[DFT-HSE06] MgBi2O6 (P42/mnm), +3% uniaxial strain along [110], other dimensions held: calculated minimum direct band gap = 0.899 eV [measured: unstrained MgBi2O6 (trirutile, P42/mnm): band gap 1.66 eV (powder, UV-Vis diffuse reflectance)]
[DFT-HSE06] Hf2NbVO8F2 (Cm): calculated minimum direct band gap = 4.666 eV